First-principles data

According to r²SCAN, samarium nitride (SmN) [Fm-3m] has a V/N of 16 Å3/atom. Measurements on SmN (Fm-3m) find a volume of 16.08 Å³/atom (diffraction).
At the r²SCAN level, palladium mercury telluride (Pd6HgTe2) [I4mm] shows a V/N of 19 Å3/atom.
According to r2SCAN+rVV10, protactinium chloride (PaCl4) [I4_1/amd] has a V/N of 26 Å3/atom. Experimentally, PaCl4 (I41/amd) has a volume of 26.25 Å³/atom (diffraction).
According to r2SCAN+rVV10, InTeI [P6_3mc] has a V/N of 40 Å3/atom. Measurements on InTeI (P21/c) find a volume of 38.96 Å³/atom (diffraction).
At the r²SCAN level, ZnGa4O4(PO4)2 [I-4] shows a V/N of 14 Å3/atom.
According to r²SCAN, yttrium ruthenium phosphide (YRuP) [P6_3/mmc] has a V/N of 19 Å3/atom.
According to r²SCAN, scandium aluminum boride (ScAl3B8) [P6/mmm] has a V/N of 9 Å3/atom.